DFT results

A (001)-oriented surface of WTi$_{2}$ in No. 139 was studied in DFT-PBE, where its vacuum work function equals 3.32 eV.
Within DFT-r2SCAN, Sc$_{3}$LuN$_{4}$ in No. 166 is found to have a formation energy of -2.13 eV atom⁻¹.
BiCa$_{2}$I in No. 166 was studied in r²SCAN+rVV10, where its formation energy equals -1.36 eV atom⁻¹.
Within DFT-r2SCAN, InZnCsF$_{6}$ in No. 74 is found to have a density of 4.57 g/cm³, an E$_{compound}$ − E$_{competing}$ phases of -8 meV atom⁻¹ and a cohesive energy E$_{c}$ of 3.93 eV atom⁻¹.
IrLaSr in No. 216 was studied in DFT-PBE, where its mean atomic volume equals 30.6 Å³/atom.
The (31-3) surface of AcPt2Si2 in C2/m was studied in DFT-r2SCAN, where its surface energy γ equals 1.19 J/m2.
A (010)-oriented surface of NiLa$_{4}$C in No. 63 (no spin) was studied in DFT-r2SCAN, where its surface energy γ equals 0.38 J/m2.
Within DFT-PBE, Au$_{6}$Cu$_{4}$Cs in No. 123 is found to have a formation energy of -0.06 eV atom⁻¹.
MoSe2: monolayer MoSe2 with 3 O and 1 H added, and 1 Se removed, structure adb2e0 was studied in DFT-r2SCAN, where its E − E$_{start}$ equals -0.17 eV.
WIrBiO$_{6}$ in No. 14 was studied in DFT-r2SCAN, where its calculated bandgap equals 1.14 eV.
Within VASP (PBEsol), GaSe, doped with 10^19.9 cm⁻³ Be, grown at 900 °C with anion share 1 is found to have a log10 of the hole concentration in cm⁻³ of 19.63, a base-10 logarithm of the compensating charge per cubic centimeter of 19.26 and a supersaturation Δμ of 0.594 eV.
Cu$_{8}$Rb$_{3}$S$_{6}$ in No. 12 was studied in DFT-r2SCAN, where its mean atomic volume equals 19.2 Å³/atom. Experiment gives it a volume of 19.62 Å³/atom (diffraction).
Os$_{4}$CeP$_{3}$ in No. 123 was studied in DFT-r2SCAN, where its mean atomic volume equals 15.6 Å³/atom.
Within r²SCAN+rVV10, a (201)-oriented surface of BiInAu$_{3}$ in No. 9 is found to have a surface energy γ of 0.71 J/m2.
BiBr$_{3}$ in No. 12 was studied in DD-r²SCANH with spin-orbit coupling, where its smallest vertical gap relative to the band gap E$_{g}$, both from DD-r2SCANH equals 0.00 eV.
Cd-MOF-74 with Ni substituted at 3 of the six metal sites and H on the linker rings was studied in r²SCAN-D4, where its energy released on binding PH$_{3}$ equals 90.6 kJ/mol, its density equals 1.34 g/cm³, its diameter of the largest included sphere (D$_{i}$) equals 11.7 angstrom and its pore limiting diameter equals 11 angstrom.